NaBiW2O8 (I-4) by hybrid DFT (HSE06) → calculated energy gap 4.3 eV [experiment: NaBiW2O8 (alloy, I41/a): band gap = 3.5 eV (300 K, optical transmission)]